{"formula": "CrRh2Pt", "sg": "I-4m2", "xc": "r2SCAN", "ħω_p [eV]": 4.58, "√⟨v_F²⟩ [×10⁵ m/s]": 2.97, "ρλ [×10⁻¹⁶ Ω m²]": 7.82, "minimum plasma energy ħω_p [eV]": 3.79, "max. plasma freq. [eV]": 4.93, "ρλ along the most favorable axis [×10⁻¹⁶ Ω m²]": 7.17}
{"formula": "HfPt2", "sg": "Cmcm", "xc": "r2SCAN", "C44 [GPa]": 35.2, "C55 [GPa]": 76.9, "C66 [GPa]": 78.4}
{"formula": "VTlI4", "sg": "P-1, no. 2", "xc": "r²SCAN+U+rVV10", "magnetisation μ0M [T]": 0.10}
{"formula": "Ni2Mn3Ti(PO4)6", "sg": "P1", "xc": "r²SCAN+U", "mean atoms-in-molecules (AIM) basin volume for Ni [Å^3]": 10.3, "mean atoms-in-molecules (AIM) basin volume for Mn [Å^3]": 7.3, "mean atoms-in-molecules (AIM) basin volume for Ti [Å^3]": 6.7, "mean atoms-in-molecules (AIM) basin volume for P [Å^3]": 2.8, "mean atoms-in-molecules (AIM) basin volume for O [Å^3]": 14.7}
{"formula": "Sn2Ca5As6", "sg": "Pbam, no. 55", "xc": "r²SCAN+rVV10", "VB1–VB2 splitting [eV]": 0.00}
{"formula": "Al2Au6Cu", "sg": "Fmmm, no. 69", "xc": "r2SCAN", "ħω_p [eV]": 7.69, "√⟨v_F²⟩ [×10⁵ m/s]": 11.6, "ρλ [×10⁻¹⁶ Ω m²]": 9.96, "minimum plasma energy ħω_p [eV]": 7.64, "max. plasma freq. [eV]": 7.74, "ρλ along the most favorable axis [×10⁻¹⁶ Ω m²]": 9.67}
{"formula": "Mn2LiSbO6", "sg": "R3, no. 146", "xc": "r²SCAN+U", "electron mass m* in the basal (ab) plane [m_0]": 2.5, "electron mass parallel to the c-axis [m_0]": 1.8}
{"formula": "Mn2NiZn", "sg": "P4mm", "xc": "r2SCAN", "ε2^inter(0.5 eV)": 22, "ε2^inter(0.75 eV)": 32, "ε2^inter(1 eV)": 21, "ε2^inter(1.25 eV)": 29, "ε2^inter(1.5 eV)": 23, "ε2^inter(2 eV)": 22}
{"formula": "Pu3CdTl4O12", "sg": "Im-3m, no. 229", "xc": "r²SCAN+U", "theoretical Eg [eV]": 0.99}
{"formula": "Sr2GeSe4", "sg": "P21/m, no. 11", "expt.": "Sr2GeSe4 (Ama2): band gap = 2.0 eV (optical)", "xc": "r2SCAN", "Eg (r2SCAN, no SOC) [eV]": 1.77}
{"formula": "Au6Ag2Sb", "sg": "C2/m, no. 12", "xc": "r2SCAN", "lightness in the CIE L*a*b* color space": 86, "CIE a*": 2, "CIE 1976 b* coordinate": 7, "CIELAB chroma C*": 7}
{"formula": "AlGa4Au3Sr2", "sg": "P-4m2, no. 115", "xc": "r2SCAN", "electric field gradient Vzz at Sr [×10²¹ V/m²]": 2.94, "Sr quadrupolar asymmetry parameter ηQ": 0.12, "unsigned quadrupole coupling constant (QCC) of Sr [MHz]": 21.7, "Sr NQR frequency ν_NQR (highest line) [MHz]": 3.61, "electric field gradient Vzz at Al [×10²¹ V/m²]": -1.72, "Al quadrupolar asymmetry parameter ηQ": 0.00}
{"formula": "Sc8As4S3", "sg": "C2/m, no. 12", "xc": "r2SCAN", "ħω_p [eV]": 2.87, "√⟨v_F²⟩ [×10⁵ m/s]": 3.63, "ρλ [×10⁻¹⁶ Ω m²]": 24.4, "minimum plasma energy ħω_p [eV]": 2.73, "max. plasma freq. [eV]": 2.99, "ρλ along the most favorable axis [×10⁻¹⁶ Ω m²]": 22.2}
{"formula": "HfCrSi", "sg": "P4/nmm", "xc": "r2SCAN", "DOS(EF) [per eV per atom]": 0.41}
{"formula": "SnPt6Ni2", "sg": "C2/m, no. 12", "xc": "r2SCAN", "DOS(EF) [per eV per atom]": 0.80}
{"formula": "Pt2Y3La2", "sg": "C2/m, no. 12", "xc": "r2SCAN", "La local moment [Bohr magnetons]": 0.13}
{"formula": "Nb14TaHf", "sg": "Cmmm, no. 65", "xc": "r2SCAN", "ΔEf [eV/atom]": 0.02}
{"formula": "IrAgSrF6", "sg": "P-31c, no. 163", "xc": "r2SCAN", "Ir–F nearest-neighbor distance [Å]": 2.01, "Ag–F nearest-neighbor distance [Å]": 2.44, "Sr–F nearest-neighbor distance [Å]": 2.49}
{"formula": "HgAuAsS3", "sg": "Cc", "xc": "r²SCAN+rVV10", "energy above the convex hull [meV/atom]": 43, "cohesion energy [eV/atom]": 2.94, "mass per unit volume [g/cm^3]": 6.87, "formation enthalpy with spin-orbit coupling [eV/atom]": -0.122}
{"formula": "PdNa3H5", "sg": "P4/mbm, no. 127", "xc": "r²SCAN with spin–orbit coupling", "valence-band spin splitting Δv [meV]": 0.00, "valence-band linear Rashba/Dresselhaus spin-splitting coefficient [eV Å]": 0.00, "conduction-band spin splitting [meV]": 0.00, "spin-splitting parameter α of the conduction band [eV Å]": 0.00}
{"formula": "cubic Cr3B7O13I boracite", "xc": "r²SCAN+U", "paramagnetic Curie–Weiss temperature [K]": -137}
{"formula": "Ir4Cu3CaO12", "sg": "Im-3, no. 204", "xc": "r2SCAN", "shear modulus μ [GPa]": 77.5, "elastic modulus [GPa]": 210, "Poisson's ratio": 0.36, "mass per unit volume [g/cm^3]": 9.54, "incompressibility K [GPa]": 242, "elastic anisotropy (universal index)": 0.31}
{"formula": "Bi3Ba6As", "sg": "P21/c, no. 14", "xc": "r²SCAN+rVV10 shifted to the HSE06 gap", "theoretical absorption onset relative to the band gap [eV]": 0.17, "direct absorption edge (α = 10 μm⁻¹) [eV]": 1.74, "absorption coefficient at 589 nm from direct transitions [per μm]": 30, "η_max of an ideal 0.5 μm thick solar cell (direct transitions only) [%]": 26.8}
{"formula": "AlRu5Ge4", "sg": "P4/mmm, no. 123", "xc": "r2SCAN", "shear modulus μ [GPa]": 66.6, "elastic modulus [GPa]": 182, "Poisson's ratio": 0.37, "mass per unit volume [g/cm^3]": 10.1, "incompressibility K [GPa]": 233, "elastic anisotropy (universal index)": 3.4}
{"formula": "ZrPdGa", "sg": "P-6m2", "xc": "r2SCAN", "Zr-4d N(EF) per eV per Zr atom": 0.99, "Pd-4d N(EF) per eV per Pd atom": 0.30, "Ga-4s N(EF) per eV per Ga atom": 0.035, "Ga-4p N(EF) per eV per Ga atom": 0.42}
{"formula": "Zn4Nb", "sg": "Imma, no. 74", "xc": "r2SCAN", "DOS(EF) [per eV per atom]": 0.40}
{"formula": "Zn3BeTe4", "sg": "P-43m", "xc": "r²SCAN+rVV10", "DOS effective mass md* of the conduction band [m_0]": 0.67, "300 K effective density of conduction-band states NC [cm⁻³]": 1.4e+19, "spacing of the two lowest CBs [eV]": 0.00, "hole mass [m_0]": 0.51, "effective hole mass for density of states calculations [m_0]": 1.7, "valence band effective density of states Nv at 300 K [cm⁻³]": 5.6e+19}
{"formula": "La3Ir4Si4", "sg": "Immm", "xc": "r2SCAN", "mean atoms-in-molecules (AIM) basin volume for La [Å^3]": 20.2, "mean atoms-in-molecules (AIM) basin volume for Ir [Å^3]": 23.9, "mean atoms-in-molecules (AIM) basin volume for Si [Å^3]": 14.8}
{"formula": "NiFe2", "sg": "Cmcm, no. 63", "xc": "r²SCAN with spin–orbit coupling", "orbital magnetic moment of nickel with spins along the b axis [Bohr magnetons]": 0.049, "orbital contribution to the Ni magnetic moment with spins oriented along the c axis [Bohr magnetons]": 0.048}
{"formula": "BiCdBa2P", "sg": "P21/m, no. 11", "xc": "r²SCAN+rVV10", "atomic volume [Å³ per atom]": 36.4}
{"formula": "CuFe3Zr3Ge2", "sg": "P-62m, no. 189", "xc": "r2SCAN", "ħω_p [eV]": 2.44, "√⟨v_F²⟩ [×10⁵ m/s]": 3.29, "ρλ [×10⁻¹⁶ Ω m²]": 28.9, "minimum plasma energy ħω_p [eV]": 2.11, "max. plasma freq. [eV]": 2.99, "ρλ along the most favorable axis [×10⁻¹⁶ Ω m²]": 20.1}
{"formula": "ZnZrHf4", "sg": "P4/mmm, no. 123", "xc": "r2SCAN", "shear modulus μ [GPa]": 48.0, "elastic modulus [GPa]": 125, "Poisson's ratio": 0.30, "mass per unit volume [g/cm^3]": 11.4, "incompressibility K [GPa]": 104, "elastic anisotropy (universal index)": 1.1}